{"compound": "Si₇P₈", "space_group": "C2/m", "system": "temperature: 300", "method": "hybrid DFT (HSE06)", "lattice thermal cond. κ_latt ∥ c (T = 300 K, HSE06, Boltzmann eq.) [W m-1 K-1]": 25.42}
{"compound": "SrPbHf₂O₆", "space_group": "Pmn2₁", "system": "temperature: 300", "method": "hybrid DFT (HSE06)", "lattice thermal cond. κ_latt ∥ c (T = 300 K, HSE06, Boltzmann eq.) [W m-1 K-1]": 1.72}
{"compound": "GaAlF₆", "space_group": "R3̄", "system": "temperature: 300", "method": "hybrid DFT (HSE06)", "lattice thermal cond. κ_latt ∥ c (T = 300 K, HSE06, Boltzmann eq.) [W m-1 K-1]": 10.09}
{"compound": "ZnP₂N₄", "space_group": "I4̄", "system": "temperature: 300", "method": "hybrid DFT (HSE06)", "lattice thermal cond. κ_latt ∥ c (T = 300 K, HSE06, Boltzmann eq.) [W m-1 K-1]": 39.31}
{"compound": "Ba₂HgS₃", "space_group": "Pnma", "system": "temperature: 300", "method": "hybrid DFT (HSE06)", "lattice thermal cond. κ_latt ∥ c (T = 300 K, HSE06, Boltzmann eq.) [W m-1 K-1]": 0.76}
{"compound": "LaZnSbO", "space_group": "P4/nmm", "system": "temperature: 300", "method": "hybrid DFT (HSE06)", "lattice thermal cond. κ_latt ∥ c (T = 300 K, HSE06, Boltzmann eq.) [W m-1 K-1]": 1.82}
{"compound": "BePt₄S₅", "space_group": "I4̄m2", "system": "temperature: 300", "method": "hybrid DFT (HSE06)", "lattice thermal cond. κ_latt ∥ c (T = 300 K, HSE06, Boltzmann eq.) [W m-1 K-1]": 28.54}
{"compound": "BaLa4Si3O13", "space_group": "P63", "system": "temperature: 300", "method": "hybrid DFT (HSE06)", "lattice thermal cond. κ_latt ∥ c (T = 300 K, HSE06, Boltzmann eq.) [W m-1 K-1]": 1.48}
{"compound": "HfNiSi", "space_group": "F4̄3m", "system": "temperature: 300", "method": "hybrid DFT (HSE06)", "lattice thermal cond. κ_latt ∥ c (T = 300 K, HSE06, Boltzmann eq.) [W m-1 K-1]": 36.78}
{"compound": "SrB4S7", "space_group": "Pmn21", "system": "temperature: 300", "method": "hybrid DFT (HSE06)", "lattice thermal cond. κ_latt ∥ c (T = 300 K, HSE06, Boltzmann eq.) [W m-1 K-1]": 5.60}
{"compound": "BaMgPt₂O₆", "space_group": "P3̄1m", "system": "temperature: 300", "method": "hybrid DFT (HSE06)", "lattice thermal cond. κ_latt ∥ c (T = 300 K, HSE06, Boltzmann eq.) [W m-1 K-1]": 2.01}
{"compound": "Be₄SeS₃", "space_group": "I4̄2m", "system": "temperature: 300", "method": "hybrid DFT (HSE06)", "lattice thermal cond. κ_latt ∥ c (T = 300 K, HSE06, Boltzmann eq.) [W m-1 K-1]": 71.43}
{"compound": "tungstenite (WS₂)", "space_group": "P6₃/mmc", "system": "temperature: 300", "method": "HSE06+D3", "lattice thermal cond. κ_latt ∥ c (T = 300 K, HSE06, Boltzmann eq.) [W m-1 K-1]": 7.97, "observed": "thermal conductivity 2.9 W/(m K) (along c, 295 K, frequency-domain thermoreflectance)"}
{"compound": "GaAl3N4", "space_group": "P-4m2", "system": "temperature: 300, grain: 20", "method": "hybrid DFT (HSE06)", "lattice thermal cond. κ_latt ∥ c (T = 300 K, HSE06, Boltzmann eq.) [W m-1 K-1]": 81.01}
{"compound": "CuRhO₂", "space_group": "P6₃/mmc", "system": "temperature: 300", "method": "hybrid DFT (HSE06)", "lattice thermal cond. κ_latt ∥ c (T = 300 K, HSE06, Boltzmann eq.) [W m-1 K-1]": 114.18}
{"compound": "phenacite-type Zn₂GeO₄", "system": "temperature: 300", "method": "hybrid DFT (HSE06)", "lattice thermal cond. κ_latt ∥ c (T = 300 K, HSE06, Boltzmann eq.) [W m-1 K-1]": 10.08}